[EAM (force field)] Mo2Pd3Au3 (Pmmn, #59), m/n superlattice, m = 2, n = 2: G_VRH = 30.98 GPa, polycrystalline Young's modulus (Hill) = 87.11 GPa, ν_VRH = 0.406, longitudinal wave speed c_L in a polycrystal = 3.745 km/s, transverse sound velocity v_t of the polycrystalline aggregate = 1.491 km/s, Θ_D (elastic) = 197.9 K
[TPSS] Si (P43212, #96): onset energy of strong light absorption (abs. coeff. 10/μm) = 1.814 eV, reflectance at 589 nm = 60.33 %, refractive index n (λ = 589 nm) = 7.289, k at 589 nm = 2.190, refractive index n (λ = 193 nm) = 0.762, k at 193 nm = 2.795 [measured: Si (Fd-3m): refractive index 3.5 (mid-infrared)]
[PBEsol] Ca6Sn2O (P-3m1, #164): C44 = 20.38 GPa, ν_VRH = 0.218, longitudinal wave speed c_L in a polycrystal = 4.708 km/s, transverse sound velocity v_t of the polycrystalline aggregate = 2.828 km/s, Θ_D (elastic) = 316.0 K
[evGW0@r2SCAN] GeSeS (P-4m2, #115), m/n superlattice, m = 2, n = 2: theoretical E_g = 1.48 eV
[MACE-MPA-0 (machine-learned potential)] ordered Hf0.5Zr0.5NiSiGe (Pm, #6), m/n superlattice, m = 2, n = 2: ΔH_f = -0.61 eV atom⁻¹
[PBEsol] YCoFeSiGe (P-4m2, #115), m/n superlattice, m = 1, n = 1: ΔH_f = -0.73 eV atom⁻¹
[PBEsol] MgZnPd6Cu4 (P-3m1), 2 + 2 superlattice: volume = 13.4 Å3/atom
[r2SCAN+rVV10] MnNiS2 (P-4m2): reflectance at 589 nm = 41.76 %, refractive index n (λ = 589 nm) = 2.523, k at 589 nm = 2.218, refractive index n (λ = 193 nm) = 1.927, k at 193 nm = 1.598
[HSE12s] Ni2GaSnAl (P2/c, #13), m/n superlattice, m = 2, n = 2: density of states within about 0.4 eV of the Fermi energy = 0.176 states/eV per atom
[HSE06] ZnSe (P42/mnm, #136): theoretical density = 4.918 g/cc, mean distance to the closest neighbouring atom = 2.445 angstrom, a = 6.940 angstrom, c-axis length = 4.048 angstrom, Zn–neighbour distance averaged over the 4 closest atoms = 2.473 angstrom [measured: ZnSe (F-43m): density 5.27 g/cm³ (300 K)]
[PBEsol+DMFT] CrRh3Zn2 (P4/mmm, #123): highest long-lived on-site d-electron moment in the paramagnetic (PM) phase = 2.441 μB, largest equal-time local magnetic moment of any d shell = 2.994 μB
[PBEsol] ordered Sr0.5Ca0.5F2 (P4/nmm, #129), m/n superlattice, m = 2, n = 2: volume = 14.6 Å3/atom
[SevenNet-0 (machine-learned potential)] Mo2W2Ir2PtAg (Pmm2, #25), m/n superlattice, m = 1, n = 1: Θ_D (elastic) = 252.7 K
[MACE-MPA-0 (machine-learned potential)] TaCoPtAl (Pmma, #51): Θ_D (elastic) = 307.6 K
[HSE12] CrMnAs2 (Pmn21): density of states within about 0.4 eV of the Fermi energy = 0.250 states/eV per atom, spin polarisation in the vicinity of the Fermi level = -26.10 %, maximum atom-resolved spin moment = 3.750 μB
[r2SCAN] Sc4CuAuZnAl (R-3m), 2 + 2 superlattice: density of states within about 0.4 eV of the Fermi energy = 0.719 states/eV per atom
[r2SCAN] ordered Hg0.5Zn0.25Cd0.25S (Pm, #6), m/n superlattice, m = 2, n = 2: hole effective mass m_h* harmonically averaged over directions = 0.243 m_e
[optB88-vdW] Zr3Pb (P63/mmc, #194) (remark: doubtful: it includes the strain energy of another functional's geometry): ΔH_f = -0.15 eV atom⁻¹
[PET-MAD-S 1.6 (machine-learned potential)] Sr2AgPdAu8 (P-6m2, #187), m/n superlattice, m = 1, n = 1: volume = 21.2 Å3/atom
[HSE06] PtAuAl (Cmmm, #65), m/n superlattice, m = 1, n = 1: density of states within about 0.4 eV of the Fermi energy = 0.241 states/eV per atom, G_VRH = 39.12 GPa, polycrystalline Young's modulus (Hill) = 109.0 GPa, ν_VRH = 0.392, longitudinal wave speed c_L in a polycrystal = 3.841 km/s, transverse sound velocity v_t of the polycrystalline aggregate = 1.617 km/s
[SOGGA] L10 VIr: ΔH_f = -0.50 eV atom⁻¹
[r2SCAN] HfZrTiAlN (Amm2, #38), m/n superlattice, m = 1, n = 1: density of states within about 0.4 eV of the Fermi energy = 0.513 states/eV per atom
[rev-vdW-DF2] SnSeS (P3m1, #156), m/n superlattice, m = 2, n = 2: theoretical E_g = 0.52 eV [measured: SnSeS (alloy, P-3m1): band gap 1.59 eV (nanostructure, diffuse reflectance)]
[SOGGA] Cr2Mn3Al (P4/mmm): ΔH_f = -0.16 eV atom⁻¹